| Compound | Symmetry | Case | Theory | Remark | Result | experimental value |
|---|---|---|---|---|---|---|
| ZrPt2 | Immm | - | PET-MAD-S 1.6 (machine-learned potential) | - | isotropic shear modulus μ (Hill approximation) 50.48 GPa; polycrystalline Young's modulus (Hill) 137.1 GPa; νH 0.358 | - |
| Zn3S2Se | I-4m2 | -1% biaxial strain in the (100) plane | r2SCAN meta-GGA | - | elastic strain energy 1.848 meV per atom; ⟨σ∥⟩ (tension positive) -1.368 GPa | - |
| trigonal LiSi | P3m1 | - | vdW-DF-cx | - | average volume per atom 17.6 Å3/atom | LiSi (I41/a): volume = 15.70 Å³/atom (293 K, diffraction) |
| triclinic BaSrZnCd₃Al₂Si₂ | P1 | - | GGA-PBEsol | - | formation energy from the elements -0.28 eV per atom | - |
| rhombohedral HgCdSe₂ | R3m | - | rev-vdW-DF2 | without LO-TO splitting | highest-frequency Γ mode without LO–TO splitting 181 1/cm | - |
| monoclinic InAlBP₃ | Cm | -1.2% [010] uniaxial strain | PBEsol+D3 | - | elastic strain energy 1.202 meV per atom; uniaxial normal stress (compression negative) -1.769 GPa | - |
| ZnHf4InC2 | P-6m2 | - | GGA-PBEsol | - | C33 236.1 GPa; C44 53.11 GPa; νH 0.263; longitudinal acoustic velocity (polycrystalline average) 4.552 km s⁻¹; polycrystalline shear wave velocity 2.583 km s⁻¹; Debye temperature from elastic constants 335.2 K | - |
| tetragonal Y₃Ru₂In | P4/mmm | +1% (110) biaxial strain | GGA-PBEsol | - | lowest zone-center optical phonon frequency (negative if imaginary) 61.66 1/cm | - |